Simulation summary

compound & space group & method & V/N [Å³ per atom] & lab value \\
\hline
PbFCl-type CaClF & - & r²SCAN+rVV10 & 16.8 & volume 17.23 Å³/atom (diffraction) \\
SrAg$_{3}$(PO$_{4}$)$_{2}$ & #12 & r2SCAN & 13.0 & - \\